Within r2SCAN+D3(BJ), Ta$_{2}$PdS$_{6}$ [C2/m, no. 12] (+1% biaxial strain in the (100) plane) is found to have a unit-cell parameter a of 11.85 Å, a unit cell dimension b of 3.310 Å, a unit-cell edge length c of 10.06 Å, a mass density of 6.202 g/cm³, a mean nearest-neighbour distance of 2.402 Å and a shortest bond length from S to its first coordination sphere of 2.330 Å. As measured, Ta2PdS6 (C2/m) has a = 11.787, b = 3.272, c = 9.971 Å (diffraction, on the paper's own axes).
Within SCAN+rVV10, PbBiSe$_{2}$F [P4/nmm, no. 129] (on the lattice of BaBiSe2F) is found to have a median optical transition energy E$_{med}$ of 1.893 eV.